Calculated properties

AuAgMg2O4 (Cmmm) by DFT-r2SCAN (remark: doubtful: two programs disagree under PBEsol) → mean nearest-neighbour (NN) distance of gold for a coordination number of 2 2.071 angstrom
Sr2SbBr (I41/amd) by GW (G₀W₀@r2SCAN) → theoretical E_g^dir 2.133 eV
InAlPt3Pd3 (C2/m) by DFT (LDA) → DOS within ~0.4 eV of E_F 0.746 states/eV per atom
CoLaSrH6 (F-43m), (110) facet, 5.1 Å thick layer by HISS → magnetic moment 0.22 μB per atom
AuSbOS (P21) by DFT-HSE06 → theoretical largest gap near E_F 2.394 eV, theoretical ε(lowest unoccupied) − ε(highest occupied) 2.394 eV
BaPd4BiP2 (P4/mmm), neutral P vacancy, 32-atom cell by r2SCAN+SOC → DOS within ~0.4 eV of E_F 0.592 states/eV per atom
fluorite-type NiSi2, substitutional Re impurity at the Ni site, site fraction 1/8 by PBEsol+DMFT → largest paramagnetic-state d-shell local moment at long times 0.012 μ_B, highest instantaneous on-site magnetic moment of the d electrons 0.973 μ_B
ZnRh3Ca2 (R-3m) by HLE17 → DOS within ~0.4 eV of E_F 0.651 states/eV per atom
Pt2Ti2SSe7 (P3m1), neutral S-on-Se antisite (site 4 of 7), 36 atoms per supercell by HSE06+D3(BJ) (remark: doubtful: the average over energy may be far from the value at the Fermi level itself, and can even change the other way) → DOS within ~0.4 eV of E_F 0.158 states/eV per atom
Fe4VTa (F-43m), substitutional Ni impurity at the Fe site, site fraction 1/16 by DFT-PBEsol (remark: doubtful) → substitution energy E_sub 0.04 eV
CrRh (Cmmm) by DFT (LDA) → theoretical bandgap energy 0.00 eV
FeTa3 (Pm-3n), neutral Ta-on-Fe antisite, iron-rich, 32 atoms/cell by PET-OMat-S (machine-learned potential) → formation energy E_f 0.63 eV
ZnSbI (P21/m) by HSE06+D3(BJ) → median optical excitation energy 4.608 eV
VTi2ZrSi8 (Amm2), neutral Si vacancy (next to 4 Si, 2 Ti and 2 V), relative to the pure elements, supercell of 36 atoms by DFT-PBEsol → formation energy E_f 0.90 eV
PtSn2S4Se2 (Cm), 2D sheet, 2 layers thick by HSE06+D3 (remark: doubtful) → ionization energy 6.57 eV
Cd2ZnSe3 (Cmc21), (110) surface, 4.1 Å film by HSE12 → theoretical bandgap energy 3.52 eV [experimental value: bulk Cd2ZnSe3 (alloy, P63mc): band gap 1.99 eV (295 K, photoluminescence)]
Fe4Pt2Pd2Ni (C2/m), (100) surface, 5.4 Å film by DFT-HSE06 → DOS within ~0.2 eV of E_F 0.402 states/eV per atom, spin polarization near the Fermi level -41.91 %, maximum local spin moment 3.537 μ_B
HgCd6Te7 (R3m), neutral Cd-on-Te antisite (site 2 of 7), 42 atoms per supercell by r2SCAN+D4 → theoretical ε(lowest unoccupied) − ε(highest occupied) 0.074 eV
Zr3Fe2Cu (P4/mmm), (110) surface, 8.8 Å film by SCAN+rVV10 → DOS within ~0.2 eV of E_F 0.765 states/eV per atom
TlY2CsSe4 (P-6m2), (11-20) facet, 10.3 Å thick layer by HSEsol → theoretical bandgap energy 2.45 eV
Al2AuAg (P-1) by DFT-r2SCAN → atomic volume 16.9 A^3/atom
AlB2PAs2 (Imm2), (100) facet, 5.3 Å thick layer by DFT (LDA) → theoretical bandgap energy 0.00 eV
CaH4O2Br2 (C2/m) by DFT-HSE06 → strong-absorption onset (α = 10 μm⁻¹) 6.704 eV, optical reflectivity at a wavelength of 589 nm 5.569 %, 589 nm refractive index 1.618, extinction coefficient at 589 nm 0.000, 193 nm refractive index 2.074, extinction coefficient at 193 nm 0.076
Al2AgCo (P-3m1), substitutional Hg impurity at the Al site, site fraction 1/18 by DFT-PBEsol → lattice constant a 2.830 angstrom, lattice constant c 8.182 angstrom, average distance from the impurity site to the 3 nearest atoms 2.615 angstrom, relative change in mean atomic volume 1.200 %
Zr4AuAg (P4/mmm) by DFT-PBEsol (remark: without LO-TO splitting) → highest-frequency Γ mode without LO–TO splitting 209 cm^-1
GeBiTe3 (P-1), substitutional Ga impurity at the Ge site, site fraction 1/6 by DFT-PBEsol → theoretical ε(lowest unoccupied) − ε(highest occupied) 0.000 eV
PdPt4Ru (P4/mmm), neutral Pt-on-Ru antisite, 54 atoms per supercell by DFT-PBEsol → DOS within ~0.4 eV of E_F 1.323 states/eV per atom
TiSn3S5Se3 (P1), neutral S vacancy (site 2 of 5), 24-atom cell, from the pure elements by HSE06+D3(BJ) (remark: doubtful: it includes the strain energy of another functional's geometry) → formation energy E_f 1.98 eV
chalcopyrite CuBSe2 (I-42d), (110) surface, 9.3 Å film by HISS → theoretical bandgap energy 2.61 eV
Zn2Si2PAs3 (C2) by DFT-PBEsol → formation energy -0.20 eV atom⁻¹
SnPb3Se4 (I4/mmm), (100) facet, 6.1 Å thick layer by DFT-PBEsol → specific surface energy 0.16 J/m²
SnHfCd2O6 (R3), substitutional In impurity at the Sn site, site fraction 1/4 by DFT-PBEsol → substitution energy E_sub 2.45 eV